BaPbF2Br2 (space group P4mm) was studied in r2SCAN meta-GGA, where its calculated E_g equals 3.74 eV.
Within HSE06 hybrid DFT, Ga3B2Sb5 (space group Imm2) is found to have a calculated E_g of 0.63 eV.
Within HSE06 hybrid DFT, TaCo2Al2 intermetallic (space group Fmmm) is found to have a calculated E_g of 0.00 eV.
Hf2Ti2CN (space group Pm) was studied in r2SCAN meta-GGA, where its calculated E_g equals 0.00 eV.
Within WC, ordered Ge0.25Si0.75 (space group I-42d) is found to have a calculated E_g of 0.46 eV.
indium gallium aluminum phosphide (InGaAl4P6) (space group P3m1) ((0001) plane strained biaxially by -3%, remaining dimensions unchanged) was studied in r2SCAN meta-GGA, where its calculated E_g equals 1.05 eV.
Within r2SCAN meta-GGA, BeZn3S3Se (space group R3m) is found to have a calculated E_g of 2.43 eV.
Within HSE03, spinel CdIn2O4 (ε_biax = -2% in the (110) plane) is found to have a calculated E_g of 2.33 eV.
Within DD-r²SCANH, SrHfO3 (space group Cmcm) is found to have a calculated E_g of 5.74 eV. In the lab, SrHfO3 (cubic perovskite, Pm-3m) shows a band gap of 6.1 eV.
Within HSE06 hybrid DFT, Sc2NbZn intermetallic (space group P4/mmm) (ε_biax = -1.2% in the (100) plane) is found to have a calculated E_g of 0.00 eV.
yttrium gallium oxide (YGaO3) (space group R-3c) was studied in DFT (PBEsol), where its calculated E_g equals 4.10 eV.
titanium tin oxide (TiSn3O8) (space group C222) was studied in PBE0, where its calculated E_g equals 5.27 eV.
Within DFT-LDA, InBrI2 (space group Cm) is found to have a calculated E_g of 1.47 eV.
MgGa2S3Se (space group P1) (at the lattice parameters of CdGa2S3Se) was studied in HSE06 hybrid DFT, where its calculated E_g equals 3.43 eV.
rubidium lutetium oxide (RbLuO2) (space group P6_3/mmc) was studied in PBEsol0, where its calculated E_g equals 5.75 eV.
Within GW (G0W0@HSE06), cubic LaAlO3 (space group Pm-3m) is found to have a calculated E_g of 5.23 eV. When LaAlO3 (R-3c) is measured, the band gap is 5.6 eV (single crystal, optical measurement).
NbMn4In intermetallic (space group F-43m) was studied in HSE06 hybrid DFT, where its calculated E_g equals 0.00 eV.
rocksalt RaS was studied in DFT (PBEsol), where its calculated E_g equals 2.20 eV.
ordered CuGaSe1.5S0.5 (space group C2) (at p = 4 GPa) was studied in r2SCAN meta-GGA, where its calculated E_g equals 0.97 eV. Experimentally, CuGaSe1.5S0.5 (alloy, I-42d) at ambient pressure has a band gap of 1.87 eV (experimental value quoted from Samanta).
Within PBE0, scandium indium gallium nitride (ScInGaN3) (space group P3m1) (uniaxially strained by -0.75% along [0001]) is found to have a calculated E_g of 3.54 eV.
Within optB88-vdW, ordered W0.5Mo0.5S2 (space group P-6m2) is found to have a calculated E_g of 0.87 eV. In the lab, W0.5Mo0.5S2 (alloy, P63/mmc) shows a band gap of 1.4 eV (photoluminescence at ambient conditions).
Within TM, magnesium gold boride (MgAu3B) (space group Amm2) (at the lattice parameters of MgRh3B) is found to have a calculated E_g of 0.00 eV.
Ga2Al2PBi3 (space group P3m1) was studied in DFT (PBEsol), where its calculated E_g equals 0.00 eV.
ordered Cd0.125Mg0.875S0.625Se0.375 (space group P3m1) was studied in HSE06 hybrid DFT, where its calculated E_g equals 3.34 eV.